Calculated properties

Compound  Symmetry  System  Functional  Remark  Mean atomic volume [Å³/atom]  experiment
PaBr4  I41/amd  -  MACE-MPA-0 (machine-learned potential)  -  32.6  volume 30.98 Å³/atom (diffraction)
LaRu3Si2  P6/mmm  at 8 GPa  CHGNet 0.3.0 (machine-learned potential)  -  16.2  LaRu3Si2 (P63/m) at ambient pressure: volume 16.55 Å³/atom (diffraction)
YSc2InN4  P4mm  -2.25% biaxial strain in the (001) plane  DFT-PBE  -  12.6  -
Ge2CO6  C222  at 2.5 GPa  DFT-PBE  -  13.1  -
AgCu2Al  Imm2  -1.6% uniaxial strain along [001]  EAM (force field)  -  14.7  -
delta3-molybdenum mononitride  -  -  DFT-PBE  -  10.1  volume 10.01 Å³/atom (diffraction)
TiPd2NiSi4  Pm  -  DFT-PBEsol  -  14.1  -
Ag2ZnSnTe4  I-4  -  SevenNet-0 (machine-learned potential)  -  33.2  -
ScNi2  Fd-3m  +0.5% biaxial strain in the (001) plane  DFT-PBEsol  -  13.2  unstrained ScNi2 (Fd-3m): volume 13.72 Å³/atom (diffraction)
hexagonal close-packed lutecium  -  -  CHGNet 0.3.0 (machine-learned potential)  -  29.9  volume 29.69 Å³/atom (diffraction)
SrAlSn  P-6m2  -  DFT-r2SCAN  -  29.3  -
ordered Cd0.5Zn0.5S  P3m1  -2% biaxial strain in the (11-20) plane  Stillinger-Weber (force field)  -  21.6  -
GaAlNSb  P3m1  -  DFT-PBE  -  18.8  -
BaCaTiO4  I4mm  -  MACE-MPA-0 (machine-learned potential)  -  14.4  -
MnB2 (manganese diboride)  P6/mmm  -1.5% biaxial strain in the (0001) plane  SevenNet-l3i5 (machine-learned potential)  -  7.5  unstrained MnB2 (P6/mmm): volume 7.92 Å³/atom (diffraction)
SnPbSi2O8  Pmmm  -  DFT-PBEsol  -  10.4  -
ordered Ta0.5Nb0.5P  Pc  -  DFT-PBEsol  -  15.5  -
YGa2N3  P21/m  -  DFT-r2SCAN  -  13.0  -
trigonal elemental selenium  -  +0.5% biaxial strain in the (0001) plane  PBE+D3  -  26.2  unstrained Se (P3121): volume 27.26 Å³/atom (diffraction)
Gd2AuSi3  Fmmm  -  PBE+U  -  20.4  -
AlTaO4  Cmc21  -  DFT-PBEsol  -  11.9  AlTaO4 (C2/m): volume 11.73 Å³/atom (diffraction)
WReS4  Cm  +1.5% biaxial strain in the (100) plane  PBE+D3(BJ)  -  17.5  -
ScNbN2O  Cmmm  +1% uniaxial strain along [010]  DFT-PBE  -  16.6  -
ordered Sn0.25Ge0.75Se0.5Te0.5  Pm  -3% biaxial strain in the (001) plane  DFT (LDA)  -  23.9  -
antifluorite dilithium telluride  Fm-3m  -  WC  -  22.5  volume 22.93 Å³/atom (diffraction)
ScGe2SbTe5  P3m1  -  rev-vdW-DF2  -  29.2  -
CaSi2  Fm-3m  -  LAK  -  24.7  CaSi2 (P-3m1): volume 22.25 Å³/atom (diffraction)
GaAlO3  R32  at 2.5 GPa  DFT-PBE  -  9.3  -
MgAgP  P-62m  -  PET-OMat-S (machine-learned potential)  -  17.7  -
MgSnN2 (magnesium tin nitride)  P-4m2  -  DFT-PBE  -  14.3  -
HfMnCo  Imma  -  DFT-PBEsol  not the ground state  13.3  -
FeCoB2  P21/m  -  PET-OMat-S (machine-learned potential)  -  7.8  -